Computed values

## D019 Fe3Ga
r2SCAN results
density of states within about 0.4 eV of the Fermi energy: 0.617 states/eV per atom
degree of spin polarisation around E_F: -44.51 %
maximum local spin moment: 2.634 μ_B
experimental value: Fe3Ga (Fm-3m): ordered moment 1.7 μB (for Fe)

## Pt2AuSn6 (P-31m), (10-10) surface, 11.5 Å film
r2SCAN results
work function: 4.3 eV

## MgLaRh4 (F-43m), neutral Rh antisite on the Mg site (Rh(Mg)), 24-atom host supercell
r2SCAN results
density of states within about 0.4 eV of the Fermi energy: 1.074 states/eV per atom

## LiTl2TiCl6, (10-10)-oriented slab, film thickness ~12 Å, plane indexed on the ordered lattice
r2SCAN results
maximum local spin moment: 0.846 μ_B

## Mg4SiGeO8 (P3m1)
SevenNet-0+D3(BJ) (machine-learned potential) results
arithmetic mean of the Voigt and Reuss shear moduli: 63.46 GPa
aggregate Young's modulus Y (VRH): 160.4 GPa
maximum phonon frequency at Γ (simulation cell): 942.9 cm-1
formation energy referenced to the P-3m1 phases of Mg2SiO4 and Mg2GeO4: -0.427 meV/atom
ν_H: 0.264
polycrystalline longitudinal elastic wave velocity v_l: 7.421 km s⁻¹

## Pt2ZnGe2 (P-3m1)
LDA results
density of states within about 0.2 eV of the Fermi energy: 0.419 states/eV per atom

## V2Pd (Fd-3m)
HSE06 results
density of states within about 0.4 eV of the Fermi energy: 0.661 states/eV per atom

## ZrCuGa (Pnma)
LDA results
remark: doubtful: it includes the strain energy of another functional's geometry
formation energy per atom: -0.5 eV atom⁻¹

## W2SSeTe2 (P3m1), P substituting for Se (P(Se)), 1 out of 4
HSE06 results
calculated E_LUMO − E_HOMO: 0.000 eV

## Ca6SO2Cl6 (P-31m)
GAM results
mean electronic dielectric constant ε_∞: 3.115
zero-frequency electronic refractive index (directional average): 1.765
extraordinary minus ordinary refractive index: -0.098

## W2SSe3 (Imm2)
r2SCAN+D3(BJ) results
unit cell dimension a: 3.264 angstrom
unit-cell parameter b: 25.94 angstrom
cell parameter along the c axis: 5.647 angstrom

## Sr2NbN3 (C2/c), (001) slab, t_film = 6.2 Å
PBEsol results
E_vac − E_VBM: 3.9 eV

## nevskite (bismuth monoselenide), Ta substituting for Bi (Ta(Bi)) (site 1 of 3), 1 out of 18
r2SCAN+D3(BJ) results
remark: doubtful: the moment doesn't fit the electron count, so bands are partly filled on this k-mesh
total spin moment per cell: 1.799 μ_B
maximum local spin moment: 0.912 μ_B

## BaNiCu2 (R-3m), (11-20) slab, t_film = 8.3 Å
vdW-DF3-opt1 results
density of states within about 0.2 eV of the Fermi energy: 0.596 states/eV per atom

## Re2SeTe3 (P-1), neutral Se vacancy, 36-atom cell, from the pure elements
r2SCAN+rVV10 results
formation energy: 3.7 eV

## Sc3RuPt2, (10-10)-oriented slab, ~12 Å thick ({211} of the parent cubic lattice), outermost Pt replaced by Cu
r2SCAN results
work function: 3.4 eV

## Mn2Fe3Co2 (C2/m)
HSE06 results
calculated bandgap: 0.0 eV

## iron tetraboride (FeB4) (Pnnm), (001) slab, t_film = 4.5 Å
PBEsol results
work function: 5.4 eV

## Zn2TiSnO6 (R3)
PBEsol results
volume per atom: 11 Å3/atom

## Ta2NbGe2 (P4/mbm), (100) slab, t_film = 10.2 Å
WC results
work function: 4.6 eV

## GaAl3N2As2 (Pm), Sn substituting for Al (Sn(Al)) (site 1 of 3), 1 out of 12
HSE06 results
remark: doubtful: it includes the strain energy of another functional's geometry
substitution energy E_sub: 2.4 eV

## CdZn4SeTe4 (R3m)
Stillinger-Weber (force field) results
volume per atom: 28 Å3/atom

## CaTi2O4 (Cmcm), Te substituting for Ti (Te(Ti)), 1 out of 12
PBEsol results
substitution energy E_sub: 6.4 eV

## TaRuRhGa (I-4m2), (100) slab, t_film = 8.2 Å
r2SCAN results
density of states within about 0.2 eV of the Fermi energy: 0.689 states/eV per atom